According to r2SCAN-L, Au2Al in Cmc2_1 has a mean atomic volume of 18 Å^3/atom. At the SevenNet-0+D3(BJ) (machine-learned potential) level, HfH2SeS in C2/m shows a Θ_D (elastic) of 246.8 K. According to PET-OMat-S (machine-learned potential), CrFeCoSi in F-43m has a formation energy per atom of -0.3 eV atom⁻¹. At the SOGGA level, InBiS3 in Pnma shows a formation energy per atom of -0.5 eV atom⁻¹. At the PET-OMat-S+D3(BJ) (machine-learned potential) level, seleninyl difluoride (SeOF2) in P2_1/m shows a minimum optical phonon frequency ω_min at the Γ point (imaginary modes negative) of 41.78 cm-1. According to DFT-PBEsol, BaCaBiF in P4/nmm has a Hill shear modulus of 16.47 GPa, a Hill-averaged Young's modulus of 42.44 GPa, an elastic constant C11 of 57.94 GPa, an elastic constant C12 of 21.73 GPa and an elastic constant C13 of 25.05 GPa. At the vdW-DF2 level, V3Ta2MoC6 in P4mm shows a DOS near E_F (about ±0.4 eV) of 0.513 states/eV per atom. At the TASK level, CaGaH5 in F-43m shows a calculated minimum direct band gap of 3.842 eV. At the r2SCANh level, ordered Ge0.25Si0.75 in R-3m shows a calculated minimum direct band gap of 1.945 eV. At the DFT-r2SCAN level, Li2CdSiS3Te in Cm shows a mean atomic volume of 23 Å^3/atom. At the DFT-r2SCAN level, kesterite-type Cu2ZnGeTe4 (+0.5% biaxial strain parallel to (110)) shows a mean atomic volume of 27 Å^3/atom. According to EAM (force field), Pt in Fm-3m has a mean atomic volume of 15 Å^3/atom. When Pt (Fm-3m) is measured, the volume is 15.09 Å³/atom (diffraction). At the vdW-DF2 level, InAl3N3As in R3m (+1.5% biaxial strain parallel to (0001)) shows a DOS near E_F (about ±0.2 eV) of 0.109 states/eV per atom and an average in-plane stress (tensile positive) of 2.832 GPa. At the DFT-r2SCAN level, Ag2CdGeS2Te2 in Fmm2 shows a mean atomic volume of 27 Å^3/atom. At the DFT-HSE06 level, SrGaAlTe4 in P4/nbm (remark: without LO-TO splitting) shows a maximum zone-center phonon frequency (no LO-TO splitting) of 344 cm-1. At the PET-OMat-S (machine-learned potential) level, HfRuRhGa in F-43m shows a mean atomic volume of 15 Å^3/atom. According to PBEsol+DMFT, D019 Mn3Ge (-1.2% biaxial strain parallel to (11-20)) has a calculated band gap E_g of 0.0 eV. In the lab, unstrained Mn3Ge (phase not stated) shows a band gap of 0 eV (a metal, no gap). According to PET-MAD-S 1.6 (machine-learned potential), RuTi3CN in Amm2 has a formation energy per atom of -0.8 eV atom⁻¹. According to DFT-r2SCAN, Zr4Pt2CN in P-3m1 has a DOS near E_F (about ±0.2 eV) of 0.664 states/eV per atom. According to optPBE-vdW, ZrSi in Pm-3m has a mean atomic volume of 19 Å^3/atom. In experiments on ZrSi (Cmcm), the volume is 17.49 Å³/atom (diffraction). At the DFT-r2SCAN level, Sr2Ca in R-3m shows a DOS near E_F (about ±0.2 eV) of 1.347 states/eV per atom, an avg. Fermi velocity v_F of 3.181 10⁵ m/s, a ħω_p (directional average) of 3.323 eV, an in-plane Drude plasma frequency of 3.191 eV, a Drude plasma frequency for light polarized along c of 3.572 eV and a ρ_0λ averaged over transport directions of 18.05 10⁻¹⁶ Ω m². At the Tersoff (force field) level, ordered Si0.3Ge0.7 in R3m shows a minimum optical phonon frequency ω_min at the Γ point (imaginary modes negative) of 64.62 cm-1. At the DFT-PBEsol level, Eu4PtPd in C2/m shows a formation energy per atom of -0.5 eV atom⁻¹. At the rVV10 level, trifluoroarsine (AsF3) in Pna2_1 shows a mean atomic volume of 15 Å^3/atom.